DFT results

Task: estimate the HSEsol+SOC result for AsCaPt2 [I-42d] (at the lattice parameters of BaPt2As).
Answer: calculated bandgap 0.00 eV

Task: estimate the HSE06+D3(BJ) result for C3H10Cl2N2O4 [P-1].
Answer: calculated bandgap 7.59 eV

Task: estimate the PBEsol result for Mg2O4Sn [C2/m] (+0.75% uniaxial strain parallel to [100]).
Answer: calculated bandgap 2.41 eV

Q: What does r2SCAN0 give for Br2CO4 [Pna21]?
A: The calculated bandgap is 4.40 eV.

Q: What does HSE06 give for Rh7Ti [Fm-3m] (+1% isotropic strain within the (110) plane)?
A: The calculated bandgap is 0.00 eV.

Q: What does HSE06 give for a 2D sheet of BiInSnTe4?
A: The calculated bandgap is 0.61 eV.

Task: estimate the evGW0@r2SCAN result for C15H10O2 [P-1] (at 1 GPa).
Answer: calculated bandgap 3.57 eV

Q: What does PBEsol give for InNY3 [Pm-3m]?
A: The calculated bandgap is 0.00 eV.

Q: What does PBEsol give for Bi2O6Te [Cmce] (-3% isotropic strain within the (100) plane)?
A: The calculated bandgap is 1.38 eV.

Measurements on O4VY (I41/amd) find a band gap of 3.8 eV.
Q: What does HSE06 give for scheelite-type O4VY?
A: The calculated bandgap is 4.49 eV.

Q: What does TPSSh give for CO2 [Pnma] (at a pressure of 4 GPa)?
A: The calculated bandgap is 8.19 eV.

Task: estimate the HSE06 result for AlAs7Ga6InSb [Cm] (under uniaxial strain of -1.5% in the [001] direction, other dimensions fixed).
Answer: calculated bandgap 1.17 eV

Task: estimate the PBEsol0 result for AuZnInSe3 [Cm] (on the lattice of AgZnInSe3).
Answer: calculated bandgap 0.63 eV

Q: What does r2SCAN give for N5OTa6 [I4/mmm]?
A: The calculated bandgap is 0.00 eV.

As measured, Al4C4Si (hexagonal wurtzite-type Al4C4Si, P63mc) at ambient pressure has a band gap of 2.5 eV (phase modulated spectroscopic ellipsometry).
Task: estimate the B1WC result for alpha-Al4C4Si (at a pressure of 1.5 GPa).
Answer: calculated bandgap 2.05 eV

Task: estimate the AM05 result for Co2Se3 [P21/m] (under uniaxial strain of +1% in the [001] direction, other dimensions fixed).
Answer: calculated bandgap 0.00 eV

Q: What does revTPSS give for HfSe10Sn2Zr2 [P3m1]?
A: The calculated bandgap is 0.42 eV.

Q: What does r2SCAN+SOC give for BiNb2Ni [P21/m] (-0.5% isotropic strain within the (010) plane)?
A: The calculated bandgap is 0.00 eV.

Q: What does HSE06 give for UBiTe [P4/nmm] (+1% biaxial strain in the (001) plane)?
A: The calculated bandgap is 0.00 eV.

Task: estimate the rev-vdW-DF2 result for Ni2PtRu3 [Pmma].
Answer: calculated bandgap 0.00 eV

Task: estimate the HSE06 result for Be4CdTe5 [P3m1].
Answer: calculated bandgap 1.71 eV

Q: What does HSE06 give for Cu4In4SSe7 [Imm2] (-2.4% uniaxial strain parallel to [010])?
A: The calculated bandgap is 0.73 eV.

Task: estimate the DSH result for C20H12Br2N4O4 [Cc].
Answer: calculated bandgap 3.59 eV

Q: What does HSE06 give for Tl3AlSn4 [Cmmm]?
A: The calculated bandgap is 0.00 eV.